DFT results

In experiments on AgGa0.5In0.5Te2 (alloy, I-42d), the band gap is 1.14 eV (film, optical absorption).
Task: estimate the HSE06 result for silver indium gallium telluride (Ag2InGaTe4) [I-4].
Answer: calculated minimum direct energy gap 1.10 eV, calculated density 5.81 g/cc and decomposition energy (negative if stable) 2 meV/atom

Task: estimate the r2SCAN result for holmium silver oxide (Ho2AgO4) [Cmce].
Answer: heat of formation -2.84 eV/atom

Q: What does r2SCAN give for LiCdBO3 [P-1] (gap: HSE06, wavelength: 589, thickness: 500)?
A: The calculated Kane energy at the minimum direct band gap is 0.00 eV.

Task: estimate the phonons at Γ and the response to a field (r²SCAN+rVV10) result for Cu2Ga2TeSe3 [C2].
Answer: εs (AMSET input) 12.3 and effective polar optical phonon energy 29 meV

Task: estimate the PBEsol result for intermetallic HoPdGa [Pnma] (remark: 4f moments left out).
Answer: total magnetic moment per atom 0.00 μ_B/atom

Task: estimate the optB86b-vdW result for SiTe [R3m].
Answer: calculated density 5.16 g/cc and decomposition energy (negative if stable) 192 meV/atom

Q: What does a thermal average over PBEsol's bands (fitted to HSE06's, with spin-orbit coupling) give for platinum sulfide (PtS2) [R-3m] (carriers: electrons)?
A: The electron conductivity effective mass (HSE06) is 0.525 m0.

Task: estimate the r2SCAN result for bismuth zirconium telluride (BiZr4Te3) [Pmmn].
Answer: lowest principal value of ρe-ph at room temperature from the r2SCAN functional 44.13 uOhm cm

Task: estimate the r2SCAN result for the (11-20) face of zinc aluminum selenide (Zn3Al2Se6) [R3].
Answer: surface energy 0.50 J/m^2

Task: estimate the r2SCAN result for the (0001) face of lutetium tungsten oxide (Lu6WO12) [R-3].
Answer: surface energy 0.94 J/m^2

Q: What does HSE06 give for chalcopyrite-type BeSiP2?
A: The cell volume per atom is 16.6 Å³/atom.

Task: estimate the r²SCAN+rVV10 result for beta-Ag3VO4.
Answer: calculated density 6.11 g/cc, decomposition energy (negative if stable) 46 meV/atom and energy of cohesion 4.44 eV/atom

Task: estimate the r2SCAN result for the (11-2) surface of Ti2NbC [C2/m].
Answer: vacuum work function 4.16 eV

Task: estimate the AMSET without the carriers' screening of phonons (r²SCAN's bands fitted to HSE06's, with spin-orbit coupling) result for Mg2GeSiN4 [Pc] (temperature: 600, bands: hse06, carriers: electrons, doping: 19).
Answer: μn at 600 K from AMSET 72 cm²/(V s), electron mobility μe at 600 K along the second-highest-mobility axis (AMSET) 73 cm²/(V s), fraction of electron scattering due to polar phonons in the pure crystal at 600 K 87 %, polar optical phonon scattering rate of electrons in the pure crystal at 600 K 64.5 per ps, μn from AMSET at 600 K and 10¹⁹ electrons/cm³ 43 cm²/(V s) and n-type electrical conductivity from AMSET at a carrier density of 10¹⁹ cm⁻³ and T = 600 K 69 S/cm

Task: estimate the HSE06 result for CaGeO3 perovskite [Pnma].
Answer: total magnetic moment per atom 0.00 μ_B/atom

Q: What does r2SCAN give for NaTbSe2 [R-3m]?
A: The calculated density is 5.50 g/cc and the decomposition energy (negative if stable) is -146 meV/atom.

Task: estimate the Meep, on r²SCAN with the gap of G0W0 from r²SCAN result for ZnGaPS [R3m] (gap: G0W0, wavelength: 365, period: 100, width: 30, height: 150).
Answer: 365 nm extinction ratio as a wire-grid polarizer 2.4 dB and transmission of the wire grid at 365 nm 93 %

Task: estimate the r2SCAN result for potassium niobium oxide (K4Nb3O10) [I4/mmm].
Answer: shear elastic modulus 59 GPa and tensile modulus 152 GPa

Task: estimate the r2SCAN result for Al12Si [Im-3].
Answer: bulk modulus B 80 GPa

Task: estimate the Boltzmann equation in r²SCAN result for BeB2C2 [Pmmn].
Answer: relative coherence contribution to the lattice thermal conductivity at room temperature (BTE, r2SCAN) 0.49 %, max-to-min anisotropy ratio of the phonon thermal conductivity at room temperature from r²SCAN BTE calculations 3.84, minimum over directions of the lattice thermal conductivity κl at room temperature from r2SCAN Boltzmann transport 42.74 W/mK, average relative linewidth ⟨Γ/ω⟩ at room temperature from the r2SCAN phonon Boltzmann equation 0.43 %, lattice thermal conductivity (κxx + κyy + κzz)/3 at room temperature (r2SCAN, BTE) 122.19 W/mK and average lattice thermal conductivity at room temperature for a grain size of 20 nm (r2SCAN) 21.54 W/mK

Q: What does r2SCAN give for strontium scandium oxide (Sr3Sc4O9) [R3]?
A: The bulk modulus B is 136 GPa.

Task: estimate the the Bethe-Salpeter equation (on r²SCAN's bands) result for SrGa2Se2S2 [Cccm].
Answer: Bethe-Salpeter binding energy Eb of the first singlet exciton 0.228 eV and splitting between the lowest singlet and the first non-dark singlet 228 meV

Task: estimate the r2SCAN result for Li5NCl2 [R-3m].
Answer: static dielectric constant κ 9.8

Task: estimate the r2SCAN result for hafnium zirconium oxide (HfZrO4) [P-4m2].
Answer: calculated density 8.25 g/cc, decomposition energy (negative if stable) 38 meV/atom and energy of cohesion 7.64 eV/atom